Calculated properties

formula & symmetry & experimental value & theory & result \\
\hline
Lu(OH)₂Br & P2₁/m & - & r2SCAN+D4 & work function difference ΔΦ between the two faces of a free-standing layer 0.00 eV \\
BaTiO₃ & Cmc2₁ & BaTiO3 (R3m): volume 12.83 Å³/atom (diffraction) & r²SCAN & mean atomic volume 13.7 Å^3/atom \\